{"compound": "orthorhombic Al2MgGeN4", "space_group": "Pmn2_1", "method": "G0W0 with spin-orbit coupling", "calculated band-gap energy [eV]": 5.48}
{"compound": "cubic ordered GaAs0.875P0.125", "space_group": "F-43m", "method": "HSE06 hybrid DFT", "calculated band-gap energy [eV]": 1.43}
{"compound": "tetragonal PbSrCl2F2", "space_group": "P4mm", "method": "HSE06 hybrid DFT", "calculated band-gap energy [eV]": 5.19}
{"compound": "cubic SnAl31", "space_group": "Pm-3m", "system": "dilute Sn impurity", "method": "r2SCAN meta-GGA", "solution energy E_sol of the solute [eV]": 1.14, "E_sol(dopant) at the solubility limit [eV]": 1.14, "ΔV per solute atom [Å^3]": 11.0, "dopant–vacancy binding energy [eV]": 0.31}
{"compound": "orthorhombic perovskite AlScO3", "method": "the study of doping limits (r²SCAN, against HSE06's band edges)", "n-type doping limit below the conduction band minimum [eV]": 1.12, "p-type doping limit above the VBM [eV]": 0.74, "min(n-type doping limit below CBM, p-type doping limit above VBM) [eV]": 0.74}
{"compound": "ZrMoN", "space_group": "P4/nmm", "method": "r²SCAN+rVV10", "average surface energy γ_avg of the Wulff particle [J/m²]": 2.20, "proportion of the equilibrium particle surface occupied by the dominant facet type [%]": 51, "degree of flatness of the equilibrium particle shape": 1.33, "particle elongation (Gibbs–Wulff construction)": 1, "Wadell sphericity of the Wulff polyhedron": 0.82, "formation energy at a particle size of 5 nm [eV atom⁻¹]": -1.059}
{"compound": "rhombohedral ZrSc8N6", "space_group": "R-3", "method": "DFT-LDA", "formation enthalpy [eV atom⁻¹]": -1.88}
{"compound": "rhombohedral Rb2PtBr6O18", "space_group": "R-3", "method": "r2SCAN meta-GGA", "formation enthalpy [eV atom⁻¹]": -0.17}
{"compound": "double perovskite IrCeSr2O6", "lab value": "band gap 0.3 eV (activation fit to high-temperature resistivity)", "method": "r²SCANh", "calculated min. direct gap [eV]": 1.02, "ρ [g/cm3]": 7.16, "decomposition energy ΔEd (compound minus competing phases) [meV per atom]": 14}
{"compound": "rhombohedral HgK4As2", "space_group": "R-3m", "lab value": "volume 37.93 Å³/atom (diffraction)", "method": "HSE06+D3", "V/N [Å3/atom]": 35.6}
{"compound": "orthorhombic BiO4N", "space_group": "Aem2", "method": "DD-r²SCANH with spin-orbit coupling", "calculated band-gap energy [eV]": 4.72}
{"compound": "orthorhombic Ga2RuLa", "space_group": "Pnma", "system": "neutral missing Ga atom (v(Ga))", "method": "r2SCAN meta-GGA", "vacancy-induced change in total magnetic moment [μ_B]": 0.00}